Simulation summary

PBE+D4 gives InBaO2I (space group Cmcm) (remark: without LO-TO splitting) a highest phonon wavenumber at q = 0 (without LO–TO splitting) of 527 cm⁻¹. GGA-PBEsol gives NbScH2 (space group Pmmm) (+0.8% axial strain in the [100] direction) (remark: without LO-TO splitting) a highest phonon wavenumber at q = 0 (without LO–TO splitting) of 1444 cm⁻¹. EAM (force field) predicts that WTa (space group Cmmm) (ε_biax = -3.6% in the (100) plane) (remark: without LO-TO splitting) has a highest phonon wavenumber at q = 0 (without LO–TO splitting) of 206 cm⁻¹. GGA-PBE predicts that zinc-blende TaN (space group F-43m) (remark: without LO-TO splitting) has a highest phonon wavenumber at q = 0 (without LO–TO splitting) of 367 cm⁻¹. SevenNet-0 (machine-learned potential) predicts that Sn2HfPb3O9 (space group Cmmm) (remark: without LO-TO splitting) has a highest phonon wavenumber at q = 0 (without LO–TO splitting) of 770 cm⁻¹. PET-MAD-S 1.6 (machine-learned potential) predicts that TaTe4 (space group P4/mcc) (-3.6% biaxial strain in the (001) plane) (remark: without LO-TO splitting) has a highest phonon wavenumber at q = 0 (without LO–TO splitting) of 170 cm⁻¹. r2SCAN+D4 predicts that α-LiH2N (space group I-4) (ε_biax = -4.5% in the (110) plane) (remark: without LO-TO splitting) has a highest phonon wavenumber at q = 0 (without LO–TO splitting) of 3533 cm⁻¹. In experiments on unstrained LiH2N (tetragonal lithium amide, I-4), the highest zone-centre phonon is 3324 cm⁻¹ (powder, Raman microscopy). SevenNet-0 (machine-learned potential) gives AlInPSb (space group R3m) (remark: without LO-TO splitting) a highest phonon wavenumber at q = 0 (without LO–TO splitting) of 401 cm⁻¹. GGA-PBE predicts that NiSi3P4 (space group I-42m) (6 GPa) (remark: without LO-TO splitting) has a highest phonon wavenumber at q = 0 (without LO–TO splitting) of 519 cm⁻¹. GFN1-xTB (tight binding) gives fluorite-type CoSi2 (ε_biax = -1.5% in the (001) plane) (remark: without LO-TO splitting) a highest phonon wavenumber at q = 0 (without LO–TO splitting) of 349 cm⁻¹. PET-MAD-S 1.6 (machine-learned potential) predicts that Mg5ZnP2BiAs (space group Amm2) (remark: without LO-TO splitting) has a highest phonon wavenumber at q = 0 (without LO–TO splitting) of 403 cm⁻¹. GGA-PBEsol gives B1 PbS (+1.5% [001] uniaxial strain, lateral dimensions fixed) (remark: without LO-TO splitting) a highest phonon wavenumber at q = 0 (without LO–TO splitting) of 74 cm⁻¹. When unstrained PbS (Fm-3m) is measured, the highest zone-centre phonon is 65.04 cm⁻¹ (300 K, zone-centre TO phonon). GGA-PBE predicts that Ni3Si (space group Pm-3m) (+1.2% biaxial strain in the (111) plane) (remark: without LO-TO splitting) has a highest phonon wavenumber at q = 0 (without LO–TO splitting) of 340 cm⁻¹. GGA-PBE predicts that a two-dimensional structure of MoSSe (remark: without LO-TO splitting) has a highest phonon wavenumber at q = 0 (without LO–TO splitting) of 426 cm⁻¹. DFT-LDA predicts that AlBNSb (space group P-6m2) (remark: without LO-TO splitting) has a highest phonon wavenumber at q = 0 (without LO–TO splitting) of 947 cm⁻¹. GGA-PBE gives In3SbAs2 (space group P3m1) (remark: without LO-TO splitting) a highest phonon wavenumber at q = 0 (without LO–TO splitting) of 201 cm⁻¹.